Calculated properties

Compound & Space group & Case & Theory & Remark & Result & experiment \\
\hline
Pt2Ni2GeSi3 & Pm & uniaxially strained by +1.5% along [100], zero transverse strain & PBE & - & mean distance to the nearest neighbour 2.357 Å; shortest distance from Ni to its first shell of neighbours 2.330 Å; longest distance from Ni to its first shell of neighbours 2.923 Å & - \\
WSTe & R3m & pressurized to 2 GPa & PBE0 & - & computed band gap 1.45 eV & - \\
NbWAl10 & P312 & - & MACE-MPA-0 (machine-learned potential) & - & bulk modulus 143 GPa & - \\
MgZnO2 & P-6m2 & uniaxially strained by +1.6% along [0001], zero transverse strain & PET-OMAD-S (machine-learned potential) & - & energy relative to the unstrained cell 1.878 meV/atom; uniaxial stress, positive in tension 3.241 GPa & - \\
gamma′-Co4N & - & at the lattice parameters of Mn4N & PBE & - & density of states within about 0.2 eV of the Fermi level 1.342 states/eV per atom; spin polarisation near the Fermi level -81.36 %; largest spin moment on one atom 1.953 μB & Co4N (Pm-3m): ordered moment 1.43 μB (film, for Co, 300 K, XMCD) \\
GaSb & P4/mmm & pressurized to 1.5 GPa & PBE & - & density of states within about 0.2 eV of the Fermi level 0.468 states/eV per atom & - \\
Cr3Hf2ZrN6 & Amm2 & - & PBEsol & - & density of states within about 0.4 eV of the Fermi level 0.340 states/eV per atom; spin polarisation near the Fermi level 5.99 %; largest spin moment on one atom 2.549 μB & - \\
tetragonal ZrOS & P4/nmm & - & r2SCAN & without LO-TO splitting & highest zone-center phonon frequency 571 cm⁻¹ & - \\
Co2NiSi6 & P-3m1 & - & GFN1-xTB (tight binding) & - & volume 14.0 Å³ per atom & - \\
CdSnP2 & P3m1 & - & PBEsol & - & density of states within about 0.2 eV of the Fermi level 0.165 states/eV per atom; mean Fermi velocity 2.969 10⁵ m/s & - \\
Ruddlesden–Popper Sr4Ti3O10 & - & +0.8% [100] uniaxial strain & PBEsol & - & mean electron effective mass 0.60 electron masses & - \\
NaMnP & P4/nmm & -1.5% biaxial strain in (100), no Poisson relaxation & PBEsol & - & density of states within about 0.2 eV of the Fermi level 0.492 states/eV per atom; spin polarisation near the Fermi level -30.44 %; largest spin moment on one atom 1.287 μB; energy relative to the unstrained cell 2.314 meV/atom; mean in-plane stress, positive in tension -1.721 GPa & unstrained NaMnP (P4/nmm): ordered moment 3.63 μB (for Mn, at 15 K, by neutron diffraction) \\
CoIn2TiO6 & P-6m2 & - & PET-OMat-S (machine-learned potential) & - & lowest optical phonon at the zone centre (negative if imaginary) 68.63 cm⁻¹ & - \\
Ge2SSe & R-3m & - & PET-OMat-S (machine-learned potential) & - & elastic constant C44 50.77 GPa; Poisson's ratio (Hill average) 0.254; longitudinal speed of sound in a polycrystal 4.549 km/s; transverse speed of sound in a polycrystal 2.614 km/s; elastic Debye temperature 311.1 K & - \\
CrIr3 & Pm-3m & - & r2SCAN & - & lowest optical phonon at the zone centre (negative if imaginary) 126.3 cm⁻¹ & - \\
stannite-type Cu2FeSnSe4 & - & uniaxially strained by -1.5% along [110], zero transverse strain & PBEsol & - & net magnetic moment 0.45 μB per atom & - \\